C49 TiSi$_{2}$ in Cmcm, uniaxial strain ε = -2% along [010]; GGA-PBE; cell volume per atom: 14 Å^3/atom [experimental value: unstrained TiSi2 (Fddd): volume 14.14 Å³/atom (diffraction)]